## TiAu4 (#87), -3% uniaxial deformation along [110]
HSE12 results
calculated electronic band gap: 0.00 eV

## Nb2WMo4 (#42), at p = 2 GPa
r²SCAN results
a-axis lattice constant: 3.182 Å
lattice parameter b: 4.511 Å
unit-cell parameter c: 31.52 Å
D_calc: 11.06 g cm⁻³
mean NN distance: 2.731 Å
shortest W–neighbor distance in the first coordination shell: 2.715 Å

## TiZnIn2 (#123)
PBEsol results
density of states N(E) averaged over approximately E_F ± 0.2 eV: 0.336 states/eV per atom
⟨v_F⟩: 5.843 10⁵ m/s
Hill-averaged shear modulus G_H: 55.87 GPa
E_Hill: 140.4 GPa
stiffness matrix element C11: 170.6 GPa
stiffness matrix element C12: 57.81 GPa

## AlPO4 (P6422)
LDA results
mean atomic volume: 14.0 Å3/atom
expt.: AlPO4 (P3121): volume 12.89 Å³/atom (diffraction)

## C4H4N6S2 (C2/c), at 4 GPa
HLE16 results
remark: doubtful
average electron effective mass: 5.42 m_0

## Hg4Se3S (#8)
PET-MAD-S 1.6+D3(BJ) (machine-learned potential) results
bulk modulus B: 22 GPa

## NiPt3O8 (#164), +0.75% (0001) biaxial strain
r2SCAN+rVV10 results
average electron effective mass: 1.93 m_0

## α-BaZrP2O8
r²SCAN results
mean atomic volume: 15.0 Å3/atom

## TaP (tantalum monophosphide) (#109)
PBEsol results
reflectance R at λ = 589 nm: 49.48 %
index of refraction at 589 nm: 4.288
index of refraction at 193 nm: 2.467
optical constant k at λ = 193 nm: 2.767

## BaMgZn2 (#160)
r²SCAN results
mean atomic volume: 27.5 Å3/atom

## LaIrAs (#109), -4.5% uniaxial deformation along [100]
LAK results
remark: doubtful: the average over energy may be far from the value at the Fermi level itself, and can even change the other way
density of states N(E) averaged over approximately E_F ± 0.2 eV: 0.493 states/eV per atom

## Pb5MgSeTe5 (P3m1)
WC results
remark: doubtful: it includes the strain energy of another functional's geometry
formation energy per atom: -0.47 eV/atom